Simulation summary

The (11$\bar{2}$0) face of CaCuZnAl in No. 160 (4.2-Å-thick slab) was studied in PBEsol, where its specific surface energy equals 1.13 J m⁻².
A (11$\bar{2}$0)-oriented film of Ba$_2$AuCu (thickness ~9 Å, Li replacing the outermost Au atoms) was studied in N12-SX, where its calculated energy gap equals 0.00 eV.
Nb$_5$Mo$_4$ in No. 164 was studied in PET-MAD-S 1.6 (machine-learned potential), where its volume equals 17.1 Å^3/atom.
Mg$_4$RhPd$_2$Au in No. 166 was studied in PBEsol, where its lowest zone-centre optic mode frequency (negative when imaginary) equals 78.36 cm^-1.
Within HSE06+D3, Sn2PtS6 in R-3 is found to have a calculated minimum direct band gap of 2.790 eV.
Within HSE06, an arsenic substitutional on silicon (next to 1 Fe, 7 Hf and 1 Si) in Hf$_2$FeSi$_2$ in No. 12 (substituted fraction x = 1/12) (remark: doubtful: it includes the strain energy of another functional's geometry) is found to have a substitution energy of -0.06 eV.
Within MS-PBEl, Zr$_2$Nb$_2$Ru in No. 160 (remark: doubtful: it includes the strain energy of another functional's geometry) is found to have a ΔE$_{mix}$ vs. R$\bar{3}$m Zr$_4$Ru and R$\bar{3}$m Nb$_4$Ru of 78.81 meV/atom.
Within r2SCAN, the (111) face of Se (elemental selenium) in No. 221 (12.9-Å-thick slab) is found to have a specific surface energy of 0.32 J m⁻². Experimentally, Se (P3121) has a mean surface energy of 0.291 J/m² (sessile drop).
Within r²SCAN+rVV10, a lithium substitutional on silver (next to 4 Ag, 5 Al and 4 Cu) in Ag$_3$CuAl$_3$ in No. 107 (substituted fraction x = 1/15) is found to have a substitution energy of -0.48 eV.
Within SevenNet-l3i5 (machine-learned potential), Cs$_2$SiH$_2$F$_4$ in No. 12 is found to have a lowest zone-centre optic mode frequency (negative when imaginary) of 44.51 cm^-1.
Sr$_2$CuO$_2$ClI in No. 107 was studied in PBEsol+DMFT, where its largest persistent d-electron local moment in the paramagnet equals 0.817 μB and its instantaneous d-shell moment (maximum over sites) equals 0.924 μB.
Within optB86b-vdW, a (101)-oriented film of PdAuAl$_4$ (approx. thickness: 14 Å, orientation: {111} (parent cubic basis), substitution: In for outermost Al) is found to have an E$_{vac}$ − E$_F$ of 4.06 eV.
A fluorine substitutional on oxygen (site 3 of 6) in BaLaZnNbO$_6$ in No. 1 (substituted fraction x = 1/24) was studied in SOGGA, where its net μ$_{spin}$ per cell equals 1 μB and its largest on-site spin moment equals 0.578 μB.
Ta$_3$V$_2$C$_5$ in No. 139 was studied in r2SCAN, where its formation energy from the elements equals -0.64 eV atom⁻¹.
Sr$_4$Hf$_2$Ti$_2$O$_{11}$ in No. 6 was studied in r²SCAN+D3(BJ)-ATM (remark: doubtful: it includes the strain energy of another functional's geometry), where its ΔE$_{mix}$ vs. Pmm2 Sr$_4$Ti$_4$O$_{11}$ and Pmm2 Sr$_4$Hf$_4$O$_{11}$ equals 18.01 meV/atom.
Nb$_2$O$_5$ (niobia) in No. 12 was studied in OFR2 (remark: doubtful: it relaxed to a cell whose proportions differ from the given one's by over 8%), where its volume equals 17.0 Å^3/atom. Measurements on Nb2O5 (C2/c) find a volume of 11.91 Å³/atom (diffraction).
Within GAM, Bi substituting for Cu in Cu2SnTe3 in Cm (1 in 10) is found to have a mean density of states in a window of roughly ±0.4 eV centred on E$_F$ of 0.304 states/eV per atom.
Within HSE06, the (11$\bar{2}$0) face of ZrNbCAs in No. 164 (6.7-Å-thick slab) (remark: doubtful: the differences between the cells may be largely numerical noise or rounding) is found to have an E$_{vac}$ − E$_F$ of 3.96 eV.
Within r2SCAN, the (100) surface of IrCu3 in P4/nmm (4.0 Å film) is found to have a mean density of states in a window of roughly ±0.2 eV centred on E$_F$ of 0.580 states/eV per atom.
Within r2SCAN, a neutral tin-on-antimony antisite defect in Sn$_2$BiSbSe$_5$ in No. 8 (supercell size: 36 atoms, reference: pure elements) is found to have a formation enthalpy of -0.49 eV.
Cs4PtO4 in I4/m was studied in PBEsol, where its volume equals 23.7 Å^3/atom.
An antimony substitutional on chromium in LaCr$_2$Si$_2$C in No. 123 (substituted fraction x = 1/8) was studied in TASK, where its mean density of states in a window of roughly ±0.4 eV centred on E$_F$ equals 0.473 states/eV per atom, its spin polarization P close to the Fermi level equals 27.98 %, its net μ$_{spin}$ per cell equals 13.68 μB and its largest on-site spin moment equals 2.596 μB.
Within r2SCAN, Zr$_5$TiZn$_6$ in No. 65 is found to have a mean density of states in a window of roughly ±0.4 eV centred on E$_F$ of 0.484 states/eV per atom.
The (010) face of AuAgBiSe$_3$ in No. 11 (8.2-Å-thick slab) was studied in PBEsol, where its ionisation energy equals 5.03 eV.
Within mBEEF, the (100) face of Al$_6$AsSb$_5$ in No. 5 (6.4-Å-thick slab) (remark: doubtful: it includes the strain energy of another functional's geometry) is found to have a specific surface energy of 0.71 J m⁻².
Bi substituting for Te in K2SnSeTe in P21/m (25% Bi) was studied in r2SCAN (remark: doubtful), where its net μ$_{spin}$ per cell equals 1 μB and its largest on-site spin moment equals 0.161 μB.
Hg2CuTi-type CrFe$_2$Ga was studied in r2SCAN, where its mean density of states in a window of roughly ±0.4 eV centred on E$_F$ equals 0.839 states/eV per atom, its spin polarization P close to the Fermi level equals 22.21 % and its largest on-site spin moment equals 2.764 μB.
Within BLYP, a neutral W vacancy (11-fold site) in W3B in Cmcm (24-atom cell) is found to have a mean density of states in a window of roughly ±0.4 eV centred on E$_F$ of 0.553 states/eV per atom.
Within PBEsol, Li$_2$H$_8$AsPC$_2$O$_6$ in No. 4 (remark: doubtful: it includes the strain energy of another functional's geometry) is found to have a formation energy from the elements of -1.09 eV atom⁻¹.
The (010) face of PbSnSTe in No. 8 (8.6-Å-thick slab) was studied in HISS, where its ionisation energy equals 4.99 eV.
Within rev-vdW-DF2, a neutral tantalum monovacancy in Ta$_3$V$_3$Rh$_2$ in No. 155 (supercell size: 32 atoms, reference: pure elements) (remark: doubtful: it includes the strain energy of another functional's geometry) is found to have a formation enthalpy of 3.51 eV.
Within r²SCAN+D3(BJ), a neutral sulfur monovacancy (site 2 of 4) in W$_2$MoVS$_8$ in No. 44 (simulation box of 24 atoms) is found to have an average outward breathing displacement of the defect's nearest neighbours of 0.122 Å and a displacement d$_{max}$ of the most displaced host atom of 0.388 Å.